Computed values

rev-vdW-DF2 run on NbHfTe4 in P-6m2, neutral Te-on-Nb antisite, 24-atom cell, from the pure elements finished: formation energy = 1.96 eV
GGA-PBE run on SnSiGe2 in P3m1, #156, indium-for-tin substitution (next to 4 Ge), 1 in every 8 substituted finished: lattice constant a = 4.157 Å, lattice constant c = 13.80 Å, mean distance from the doped site to its 4 nearest neighbours = 2.612 Å, change in volume per atom = -0.379 %
PBE+D3(BJ) run on Al3GaSb3Bi in Pmm2, #25 (remark: doubtful: it includes the strain energy of another functional's geometry) finished: energy of mixing from Ga4Sb3Bi and Al4Sb3Bi in the Pmm2 structure = 5.408 meV/atom
r²SCAN run on zincblende aluminum nitride (remark: doubtful: it includes the strain energy of another functional's geometry) finished: formation energy = -1.61 eV/atom [experiment: AlN (P63mc): formation enthalpy = -1.658 eV/atom (single crystal, 298.15 K, direct nitridation calorimetry)]
LDA run on SbI3Cl3F5 in P1 (remark: doubtful) finished: electron effective mass = 2.32 m_e
PET-OMat-S (machine-learned potential) run on sulvanite copper tantalum sulfide finished: formation energy = -0.63 eV/atom
rVV10 run on orthorhombic germanium monosulfide in Pnma, #62, selenium-for-sulfur substitution, 1 in every 16 substituted finished: substitution energy = 0.38 eV
PET-OMat-S (machine-learned potential) run on MnS (manganese(II) sulfide) in R-3m, #166, iron-for-manganese substitution, 1 in every 14 substituted finished: substitution energy = 0.72 eV
HSE03 run on SnMoSi in P3212, #153 finished: calculated band gap = 0.52 eV
MACE-MPA-0 (machine-learned potential) run on HgCdS2 in P3m1, #156 finished: volume = 26.7 Å³/atom
PBE+D3(BJ) run on Sn3ZnO4 in Pmm2 finished: formation energy = -1.26 eV/atom
GGA-PBE run on fcc cobalt(111) surface, 8.1-Å-thick slab finished: work function = 4.98 eV [experiment: Co (fcc, Fm-3m): work function = 5 eV]
LDA run on MoWTe4 in P-6m2, #187 finished: calculated band gap = 0.69 eV
LDA run on Pb3S2Se in P-3m1, #164 (remark: doubtful) finished: shear modulus (Hill average) = 34.16 GPa, Young's modulus (Hill average) = 86.51 GPa, elastic constant C11 = 105.6 GPa, elastic constant C12 = 31.64 GPa, elastic constant C13 = 48.38 GPa, elastic constant C33 = 87.10 GPa
HSE06@PBE run on LiAsF6 (lithium hexafluoroarsenate) in R-3, #148 finished: calculated widest gap near the Fermi level = 7.545 eV, calculated gap between filled and empty levels = 7.545 eV
LDA run on Sn2Sb2Se5(010) surface in Cm, #8, 11.8-Å-thick slab finished: calculated band gap = 0.88 eV
SevenNet-0+D3(BJ) (machine-learned potential) run on Si2GeO6 in C2, #5 finished: volume = 13.0 Å³/atom
GGA-PBEsol run on orthorhombic nickel germanide(001) surface, 11.5-Å-thick slab finished: mean distance to the nearest neighbour = 2.331 Å, distance between the film's outermost nuclei = 10.19 Å, shortest distance between two atoms = 2.318 Å
LDA run on TiMg2GeO6 in R3, #146 finished: calculated widest gap near the Fermi level = 3.187 eV, calculated gap between filled and empty levels = 3.187 eV
GLLB-SC run on hexagonal diamond Si in P63/mmc, (0001) surface, 15.9 Å film, hydrogen-capped finished: calculated band gap = 1.17 eV [experiment: bulk Si (4-layer polytype, P63/mmc): band gap = 1.2 eV (optical transmission)]
r²SCAN run on Ta2AsP in Imm2, #44, biaxial ε_∥ = -1% on (001) ≡ {001}_tet finished: density of states within about 0.4 eV of the Fermi level = 0.172 states/eV per atom
PBE0 run on Li3As (lithium arsenide) in P6/mmm, #191 finished: calculated widest gap near the Fermi level = 2.186 eV, calculated gap between filled and empty levels = 2.186 eV
r²SCAN run on KRb2AsCl3F3 in Fmm2, #42 finished: mean distance from Cl to its nearest neighbour = 2.621 Å
GGA-PBEsol run on rocksalt lead(II) sulfide(001) surface, 15.0-Å-thick slab finished: ionization potential = 4.48 eV [experiment: PbS (Fm-3m): ionisation energy = 5 eV (photoemission threshold)]
GGA-PBE run on InAlSc2O6 in R3, #146 (remark: doubtful: it includes the strain energy of another functional's geometry) finished: energy of mixing from ScInO3 and ScAlO3 in the R3c structure = 22.00 meV/atom
GGA-PBEsol run on NiCuAl2 in P4/mmm, (110) surface, 4.1 Å film (remark: doubtful: it includes the strain energy of another functional's geometry) finished: surface energy = 1.54 J/m2
GGA-PBEsol run on AlInMgO4 in R3m, #160 finished: bulk modulus = 167 GPa
GGA-PBE run on TiZrGeSi3 in C222 (remark: doubtful: it includes the strain energy of another functional's geometry) finished: formation energy = -0.49 eV/atom
GGA-PBEsol run on ScInGa4Al6N12 in P1 (remark: doubtful: it relaxed to a cell whose proportions differ from the given one's by over 8%) finished: electron effective mass = 0.26 m_e
GGA-PBE run on wurtzite indium nitride(10-10) surface, 9.2-Å-thick slab finished: calculated smallest direct gap = 0.376 eV [experiment: bulk InN (wurtzite, P63mc): band gap = 0.69 eV (298 K)]
PBEsol+D3 run on trigonal tellurium finished: calculated band gap = 0.00 eV [experiment: band gap = 0.34 eV (hexagonal)]
PW91 run on BiInBa2(010) surface in Amm2, #38, 10.6-Å-thick slab finished: work function = 2.85 eV